First-principles data

Calculations on Pt_Ir in L12 VIr₃ (1 out of 24) with r²SCAN yield a lattice constant a of 3.812 Å, a mean distance from the doped site to its 12 nearest neighbours of 2.713 Å and a change in volume per atom of 0.207 %.
With r²SCAN, we obtain for Si_Al in ZrIn₂Al [I4/mmm] (1 out of 9) a lattice constant a of 4.123 Å, a lattice constant c of 9.682 Å, a mean distance from the doped site to its 12 nearest neighbours of 3.077 Å and a change in volume per atom of -0.287 %.
Calculations on BaAg2GeS4 [I222] with HSE yield a lattice constant a of 6.755 Å, a lattice constant b of 7.009 Å, a lattice constant c of 8.126 Å, a density of 4.782 g/cm³, a mean distance to the nearest neighbour of 2.426 Å and a shortest distance between two atoms of 2.219 Å. As measured, BaAg2GeS4 (tetragonal, I-42m) has a density of 4.898 g/cm³ (calculated from X-ray cell).
With r²SCAN, we obtain for Tl₂Cu₂HfS₄ [C2/m] a lattice constant a of 13.83 Å, a lattice constant b of 3.759 Å, a lattice constant c of 7.691 Å, a density of 7.394 g/cm³, a mean distance to the nearest neighbour of 2.519 Å and a β of the conventional cell of 108.9 °.
Calculations on WTi₂C₂Si [P6₃/mmc] with r²SCAN yield a lattice constant a of 3.079 Å and a lattice constant c of 17.51 Å.
With r²SCAN, we obtain for W_Sc in NiAs-type ScTe [P6₃/mmc] (25% W-doped) a lattice constant a of 4.354 Å, a lattice constant c of 6.165 Å, a mean distance from the doped site to its 6 nearest neighbours of 2.768 Å and a change in volume per atom of -1.576 %.
Calculations on InGaAl₂N₄ [I-42m] with r²SCAN yield a lattice constant a of 4.564 Å and a lattice constant c of 9.059 Å.
Calculations on Nb_Ti (next to 8 Ru) in Ti₄MoRu₃ [P4/mmm] (1 out of 16) with r²SCAN yield a lattice constant a of 3.083 Å, a lattice constant c of 12.48 Å, a mean distance from the doped site to its 8 nearest neighbours of 2.673 Å and a change in volume per atom of 0.624 %.
With GGA-PBEsol, we obtain for Y₂TeSe [P4mm] a lattice constant a of 4.088 Å, a lattice constant c of 6.124 Å, a density of 6.237 g/cm³, a mean distance to the nearest neighbour of 2.905 Å and a shortest distance between two atoms of 2.865 Å.
Calculations on PdAl [Pnma] with r²SCAN yield a lattice constant a of 6.033 Å, a lattice constant b of 3.047 Å, a lattice constant c of 6.644 Å, a density of 7.256 g/cm³, a mean distance to the nearest neighbour of 2.531 Å and a mean distance from Pd to its 10 nearest neighbours of 2.747 Å. As measured, PdAl (rhombohedral, R-3) has a density of 7.75 g/cm³ (298 K, X-ray density, X-ray diffraction).
With r²SCAN, we obtain for Se_S in B1 ScS (6.25% Se-doped) a lattice constant a of 5.227 Å and a change in volume per atom of 1.066 %.
Calculations on Rb₃K₂CuP₂ [R-3m] with HSE yield a lattice constant a of 5.763 Å, a lattice constant c of 26.16 Å, a density of 3.046 g/cm³, a mean distance to the nearest neighbour of 2.990 Å and a mean distance from P to its nearest neighbour of 2.250 Å.
With r²SCAN, we obtain for YFeSi [P4/nmm] a lattice constant a of 4.039 Å and a lattice constant c of 6.460 Å. Measurements on it find c = 6.8 Å (powder).
Calculations on KCrS2 [P-3m1] with r²SCAN yield a lattice constant a of 3.629 Å, a lattice constant c of 7.214 Å, a density of 3.133 g/cm³, a mean distance to the nearest neighbour of 2.623 Å and a shortest distance between two atoms of 2.453 Å.
Calculations on Co2P2O7 [C2/m] with r²SCAN yield a lattice constant a of 6.522 Å, a lattice constant b of 8.348 Å and a lattice constant c of 4.473 Å.
Calculations on Mg substituting for Sc (next to 6 Cl) in Sc7BCl12 [R-3] (1 in 14) with r²SCAN yield a lattice constant a of 13.04 Å, a lattice constant c of 8.945 Å, a mean distance from the doped site to its 6 nearest neighbours of 2.496 Å and a change in volume per atom of 0.152 %.
With r²SCAN, we obtain for Mn_Pt in PtZn₃ [Pm-3m] (1 out of 8) a lattice constant a of 3.821 Å, a mean distance from the doped site to its 12 nearest neighbours of 2.702 Å and a change in volume per atom of -0.005 %.
With GGA-PBEsol, we obtain for ErCoSi₂ [Cmcm] a lattice constant a of 3.979 Å, a lattice constant b of 16.22 Å, a lattice constant c of 3.886 Å, a density of 7.476 g/cm³, a mean distance to the nearest neighbour of 2.412 Å and a shortest distance between two atoms of 2.201 Å.
Calculations on MnCoGe [P63/mmc] with GGA-PBEsol yield a lattice constant a of 4.021 Å, a lattice constant c of 5.021 Å, a density of 8.812 g/cm³, a mean distance to the nearest neighbour of 2.384 Å and a shortest distance between two atoms of 2.321 Å. Experimentally, it has a = 4.087, c = 5.316 Å (hexagonal Ni2In-type, X-ray diffraction).
Calculations on Y₄ZrSi₃ [P-31m] with r²SCAN yield a lattice constant a of 8.343 Å and a lattice constant c of 6.226 Å.
With r²SCAN, we obtain for Ga_Si in V₃Si [C2] (1 out of 8) a lattice constant a of 10.52 Å, a lattice constant b of 9.375 Å, a lattice constant c of 4.850 Å, a mean distance from the doped site to its 8 nearest neighbours of 2.513 Å and a change in volume per atom of 0.619 %.
Calculations on Se_Te (5-fold site) in beta-TeI (1 out of 12) with r2SCAN+D3(BJ) yield a lattice constant a of 15.62 Å, a lattice constant b of 4.173 Å, a lattice constant c of 12.21 Å, a mean distance from the doped site to its 5 nearest neighbours of 3.009 Å and a change in volume per atom of -1.399 %.
With GGA-PBEsol, we obtain for a (100) film of W₂RuNi (thickness ≈ 8 Å, indexed as {110} in the underlying tetragonal cell) a lattice constant a of 3.807 Å, a lattice constant b of 7.587 Å, a mean distance to the nearest neighbour of 2.585 Å and a height between the outermost atoms of 5.592 Å.
Calculations on ScHfMo4 [F-43m] with r²SCAN yield a lattice constant a of 7.556 Å.
Calculations on TiNbWN₃ [P3m1] with r²SCAN yield a lattice constant a of 2.895 Å and a lattice constant c of 8.488 Å.
With r²SCAN, we obtain for Nb substituting for In in CuAu-ordered CuInS2 [P-4m2] (1 in 8) a lattice constant a of 3.952 Å, a lattice constant c of 5.407 Å, a mean distance from the doped site to its 4 nearest neighbours of 2.364 Å and a change in volume per atom of -0.485 %.
Calculations on Na_Sr in tetragonal SrHfO₃ [I4/mcm] (1 out of 6) with r²SCAN yield a lattice constant a of 5.743 Å, a lattice constant c of 8.286 Å and a change in volume per atom of -0.096 %.
Calculations on Ta2VO6 [P42/mnm] with r²SCAN (remark: not the ground state) yield a lattice constant a of 4.779 Å and a lattice constant c of 9.124 Å. Measurements on it find a = 4.758, c = 9.159 Å (trirutile).
Calculations on Zr₂IrNiGe₄ [Pm] with GGA-PBEsol yield a lattice constant a of 5.698 Å, a lattice constant b of 3.757 Å, a lattice constant c of 6.308 Å, a density of 8.902 g/cm³, a mean distance to the nearest neighbour of 2.500 Å and a mean distance from Ir to its 6 nearest neighbours of 2.491 Å.
Calculations on Co_Ir in Sr₂CaIr [Pnma] (1 out of 8) with r²SCAN yield a lattice constant a of 7.884 Å, a lattice constant b of 9.875 Å, a lattice constant c of 6.932 Å, a mean distance from the doped site to its 8 nearest neighbours of 3.178 Å and a change in volume per atom of 0.310 %.
With r2SCAN+rVV10, we obtain for α-MoTe₂ a lattice constant a of 3.542 Å and a lattice constant c of 14.19 Å. As measured, it has a = 3.519, c = 13.964 Å (2H, slightly Te-deficient, MoTe2-x with x 0.01 to 0.1).
With r²SCAN, we obtain for Ni_Pd in Pd₃Se₈ [R-3] (1 out of 9) a lattice constant a of 8.852 Å, a lattice constant c of 10.38 Å, a mean distance from the doped site to its 6 nearest neighbours of 2.478 Å and a change in volume per atom of -1.422 %.